Q: What does optB88-vdW give for Pt₂HfTe₂ in R-3m?
A: The mean atomic volume is 24.1 Å^3/atom.

Task: estimate the r2SCAN+rVV10 result for ThOI in P4/nmm.
Answer: mean atomic volume 24.6 Å^3/atom

Task: estimate the r2SCAN+rVV10 result for Cs₂Ba₂V₃F₁₂ in P-3.
Answer: mean atomic volume 15.5 Å^3/atom

Task: estimate the r²SCAN result for marcasite-type OsP₂.
Answer: mean atomic volume 14.8 Å^3/atom
Experimentally, OsP2 (Pnnm) has a volume of 14.64 Å³/atom (diffraction).

Q: What does GGA-PBE give for Sr₂InRuO₆ in P2₁/c?
A: The mean atomic volume is 13.4 Å^3/atom.

Q: What does r²SCAN give for K₃VSnAs₄ in P2₁?
A: The mean atomic volume is 31.8 Å^3/atom.

Task: estimate the PBE+D3 result for Hg₂AsI in Pmma.
Answer: mean atomic volume 33.2 Å^3/atom

Q: What does r2SCAN+U+rVV10 give for WBrCl₂ in C2/m?
A: The mean atomic volume is 25.7 Å^3/atom.

Q: What does HSEsol give for ordered AgTe₀.₅SeS₀.₅ in P2₁/c?
A: The mean atomic volume is 23.8 Å^3/atom.

Task: estimate the r2SCAN+rVV10 result for NbSe₂I₂ in C2/m.
Answer: mean atomic volume 30.3 Å^3/atom

Task: estimate the r2SCAN+rVV10 result for Li₂BaCl₄ in I-42m.
Answer: mean atomic volume 24.4 Å^3/atom

Task: estimate the r²SCAN result for Li₂AuBi in P-3m1.
Answer: mean atomic volume 20.9 Å^3/atom
In the lab, Li2AuBi (F-43m) shows a volume of 18.38 Å³/atom (diffraction).

Task: estimate the r2SCAN+rVV10 result for TlC₃F in P-3m1.
Answer: mean atomic volume 15.9 Å^3/atom

Task: estimate the r2SCAN+rVV10 result for elpasolite Cs₂NaLaBr₆ in Fm-3m.
Answer: mean atomic volume 37.7 Å^3/atom

Q: What does r2SCAN+rVV10 give for Cs2AgBr4 in I4/mmm?
A: The mean atomic volume is 36.2 Å^3/atom.

Q: What does r²SCAN give for YMn₂Ge₂ in I4/mmm?
A: The mean atomic volume is 18.1 Å^3/atom.

Q: What does r²SCAN give for K₂LiBi in Cmcm?
A: The mean atomic volume is 37.4 Å^3/atom.

Task: estimate the r2SCAN+U result for Li₉Fe₅O₁₄ in P1.
Answer: mean atomic volume 8.5 Å^3/atom

Q: What does r²SCAN give for CaRh₄Be₂Ge₂ in I4/mmm?
A: The mean atomic volume is 14.5 Å^3/atom.

Q: What does r²SCAN give for CaThF₆ in Cmmm?
A: The mean atomic volume is 12.7 Å^3/atom.

Q: What does r²SCAN give for Pm2Nb3O10 in I4/mmm?
A: The mean atomic volume is 12.4 Å^3/atom.

Q: What does r²SCAN give for ordered Cs₀.₇₅Na₀.₂₅Au in I-43m?
A: The mean atomic volume is 36.9 Å^3/atom.

Task: estimate the GGA-PBE result for K₂NiCl₆ in Fm-3m.
Answer: mean atomic volume 26.2 Å^3/atom

Q: What does r²SCAN give for Cu₂GeS₃ in Cmc2₁?
A: The mean atomic volume is 18.3 Å^3/atom.

Q: What does HSEsol give for CsLaPo₂ in R3m?
A: The mean atomic volume is 44.7 Å^3/atom.

Task: estimate the r²SCAN result for full-Heusler ScCo₂Si.
Answer: mean atomic volume 12.5 Å^3/atom

Q: What does r²SCAN give for TlFe3Te3 in P63/m?
A: The mean atomic volume is 23.5 Å^3/atom.
In the lab, it shows a volume of 22.84 Å³/atom (diffraction).

Q: What does r²SCAN give for Zr₂NiAl₃ in P6₃/mmc?
A: The mean atomic volume is 16.6 Å^3/atom.

Q: What does r2SCAN+rVV10 give for BaBiAlS₄ in P2₁/c?
A: The mean atomic volume is 26.3 Å^3/atom.

Q: What does r²SCAN give for ordered Ba₀.₅Ca₀.₅CO₃ in R-3c?
A: The mean atomic volume is 14.2 Å^3/atom.
Experiment gives Ba0.5Ca0.5CO3 (P21) a volume of 13.45 Å³/atom (diffraction).

Task: estimate the r2SCAN+rVV10 result for Bi in I4₁/acd.
Answer: mean atomic volume 31.6 Å^3/atom
As measured, Bi (R-3m) has a volume of 35.38 Å³/atom (diffraction).

Q: What does r²SCAN give for SrHf₃C₂N₂ in R-3m?
A: The mean atomic volume is 13.4 Å^3/atom.